DFT results

Ni8H in P-3m1 by r2SCAN -> volume per atom 9.6 Å^3/atom
orthorhombic K2NaInBi2 in Ibam by r2SCAN+rVV10 -> formation energy -0.52 eV per atom
rhombohedral Ca2Lu2O5 in R-3m by HSE06 -> computed bandgap energy 5.53 eV
rhombohedral Be2BC in R-3m by PBE -> mass per unit volume 2.53 g/cm^3, energy above the convex hull of competing phases 179 meV atom⁻¹, cohesive energy per atom 5.39 eV per atom, density of states at the Fermi energy 0.03 per eV per atom
monoclinic CsRbHfF6 in Cc by r2SCAN -> formation energy -3.68 eV per atom
Lu3BO6 in P-62m by PBE0 -> magnetic moment 0.00 μB/atom
CeSeSI2 in C2/m by r2SCAN+rVV10 -> formation energy -1.25 eV per atom
monoclinic ordered EuI1.25Br0.75 in Pm by r2SCAN+rVV10 -> bulk modulus B 33 GPa
trigonal terbium oxysulfide (Tb2O2S) in P-3m1 by r2SCAN+rVV10 -> formation energy -3.59 eV per atom [expt.: formation enthalpy = -1763 kJ/mol (powder, average of compiled experimental values)]
orthorhombic LiMgFeF6 in Cmmm by r2SCAN+U -> volume per atom 10.8 Å^3/atom
rhombohedral NiTiAs2O6 in R3 by r2SCAN+rVV10 -> volume per atom 13.1 Å^3/atom
V2O2N in Cc by r2SCAN -> magnetic moment 0.60 μB/atom
molybdenite (molybdenum disulfide) in P63/mmc by r2SCAN+D4 -> computed monolayer Eg,dir − Eg 0.06 eV, depth of the highest occupied state below the vacuum level in an isolated layer 6.12 eV, vacuum level difference across the freestanding monolayer 0.00 eV, computed Eg(monolayer) − Eg(bulk) 0.69 eV, 2D magnetization M2D of a freestanding layer 0 μB per nm²
rhombohedral FrSbPo2 in R-3m by HSE06 -> computed bandgap energy 0.43 eV
rhombohedral cadmium arsenate (Cd3(AsO4)2) in R-3m by r2SCAN -> formation energy -1.38 eV per atom [expt.: Cd3(AsO4)2 (phase not stated): formation enthalpy = -1934.3 kJ/mol (298.15 K)]
monoclinic Cs2Hg5Br2Cl10 in C2/m by r2SCAN+rVV10 -> formation energy -1.14 eV per atom
monoclinic chromium(II) bromide (CrBr2) in C2/m, u: 6.3, double counting: following, kelvin: 600 by PBEsol+DMFT at 600 K with U = 6.3 eV -> magnetic-ion contribution to the states at the poorer edge of the DMFT gap (0 if there is no gap or a wide band sets it) 64 %
tetragonal Nd2Ru3Si3 in P4/nmm by r2SCAN -> bulk modulus B 107 GPa
KY2CuS4 in Cmcm by HSE06 -> formation energy -1.87 eV per atom
cubic ordered TlMg0.5Hg0.5F3 in Fm-3m by HSE06 -> computed bandgap energy 4.62 eV
monoclinic NaSbSe2 in C2/c by r2SCAN+rVV10 -> volume per atom 26.4 Å^3/atom
NbV2O6 in P42/mnm by r2SCAN -> maximum on-site magnetic moment 1.17 Bohr magnetons, absolute DOS spin polarization at EF 100 %
B2S2O9 in C2 by AFQMC on the volume (against r2SCAN+rVV10) -> AFQMC volume correction 2.0 %
AlB2-type tantalum diboride in P6/mmm, compare: elements by RPBE -> V0 (RPBE) 9.35 Å^3/atom, energy of formation E_f at the RPBE level -0.634 eV per atom [expt.: volume = 8.93 Å³/atom (diffraction), formation enthalpy = -52 kcal/mol (hexagonal)]
orthorhombic BiCoO4 in Imma by r2SCAN+U -> formation energy -0.96 eV per atom
tetragonal Cs2TeAt4I2 in I4/mmm by r2SCAN+rVV10 -> magnetic moment 0.00 μB/atom
cubic MnCo2Ru in F-43m by r2SCAN -> mass per unit volume 9.05 g/cm^3, cohesive energy per atom 4.68 eV per atom, density of states at the Fermi energy 0.52 per eV per atom
trigonal ScMgIn in P3m1 by r2SCAN -> magnetic moment 0.00 μB/atom
orthorhombic AgFeCrF7 in Cmc21 by r2SCAN+rVV10 -> formation energy -2.54 eV per atom
cubic CaMn4Fe3O12 in Im-3 by r2SCAN+U -> magnetic moment 1.20 μB/atom
orthorhombic strontium scandate (SrSc2O4) in Cmcm by r2SCAN+U -> formation energy -3.70 eV per atom
hexagonal ZrNi4B in P6/mmm by r2SCAN -> bulk modulus B 212 GPa